| Crystal | Space group | System | lab value | Functional | Volume per atom [Å³/atom] |
|---|---|---|---|---|---|
| C15 ZrZn2 | Fd-3m | - | volume 16.86 Å³/atom (diffraction) | SCAN | 16.2 |
| orthorhombic Hf4ZrCN4 | Imm2 | ε_biax = -1.6% in the (001) plane | - | MACE-MPA-0 (machine-learned potential) | 11.7 |
| Zn2SSe | P3m1 | +3% uniaxial strain along [11-20] | - | Stillinger-Weber (force field) | 21.6 |
| zinc-blende AlAs | F-43m | -1.2% uniaxial strain along [001] | unstrained AlAs (F-43m): volume 22.67 Å³/atom (diffraction) | PBE+D3(BJ) | 22.8 |
| trigonal Al4Te2SeS | P3m1 | - | - | PET-MAD-S 1.6+D3(BJ) (machine-learned potential) | 27.1 |
| orthorhombic zinc silicon nitride | Pna21 | - | - | PBEsol+D3 | 10.2 |
| tetragonal TlSe | I4/mcm | - | volume 28.02 Å³/atom (diffraction) | DFT (PBE) | 30.5 |
| monoclinic LiCuGa2S4 | C2 | - | - | DFT (PBEsol) | 18.9 |
| rhombohedral GaBAs2 | R3m | under 12 GPa | - | PET-MAD-S 1.6 (machine-learned potential) | 16.2 |
| tetragonal Nb4VN5 | I4/mmm | ε_biax = +2% in the (100) plane | - | MACE-MPA-0 (machine-learned potential) | 10.8 |
| cubic NdGa3 | Pm-3m | ε_biax = -0.8% in the (001) plane | - | DFT (PBEsol) | 19.1 |
| hexagonal MoPb2 | P6222 | - | - | DFT (PBE) | 22.7 |